First-principles data

compound & symmetry & system & experiment & theory & remark & result \\
\hline
BiSbSe2Te & R3m & sheet, 2 layers & - & optB88-vdW & - & cleavage energy 0.41 J/m2 \\
Ag3Ge & P-6m2 & - & - & DFT-LDA & - & density of states within about 0.2 eV of the Fermi level 0.278 states/eV per atom \\
Hf3SeS5 & #157 & - & - & PBE+D3(BJ) & - & volume 22.1 Å³/atom \\
ScGeBiTe4 & - & sheet & - & DFT-LDA & doubtful & ionization energy 5.95 eV \\
Ni4SiGeO8 & F-43m & - & - & DFT-LDA & - & volume 9.2 Å³/atom \\
zinc-blende CdTe & F-43m & (110) surface, 6.9 Å film & - & Stillinger-Weber (force field) & doubtful: this method may have relaxed the cell to another structure than the given one & surface energy 0.59 J/m2 \\
wurtzite LiCl & - & - & LiCl (Fm-3m): volume 17.00 Å³/atom (diffraction) & PBE+D3(BJ) & - & volume 19.8 Å³/atom \\
SnCuO2 & P4mm & sheet, 1 layer & - & PBE+D3(BJ) & - & mean distance to the nearest neighbour 2.024 Å; height between the outermost atoms 1.559 Å; lattice constant a 3.825 Å \\
CdHgSSe & P3m1 & P substituting for Se, 1 in 9 & - & DFT (PBEsol) & - & substitution energy 1.79 eV \\
(10-10)-oriented 6H-ZnS surface & #186 & t_film = 4.3 Å & ZnS (phase not stated): ionisation energy 7.5 eV (photothreshold) & HSE06@PBE & - & ionization energy 5.60 eV \\
NiCu5 & C2/m & - & - & MEAM (force field) & - & volume 11.6 Å³/atom \\
(100)-oriented BaZnPF surface & #129 & t_film = 8.3 Å & - & vdW-DF2 & - & electron affinity 2.43 eV \\
MgZnF4 & #109 & - & - & SevenNet-l3i5+D3(BJ) (machine-learned potential) & - & energy of formation -2.98 eV/atom \\
Al3AsSb2 & Cm & neutral As-on-Sb antisite, 30-atom cell, from the pure elements & - & DFT (PBEsol) & - & defect formation energy -0.54 eV \\
(010)-oriented HfTiMo2C4 surface & #12 & t_film = 6.2 Å & - & DFT (r2SCAN) & - & computed band gap 0.00 eV \\
Sr2HfTiO6 & I4/m & - & - & DFT (PBEsol) & - & lattice constant a 5.600 Å; lattice constant c 8.042 Å; density 6.551 g/cm³; mean distance to the nearest neighbour 2.098 Å; shortest distance between two atoms 1.959 Å \\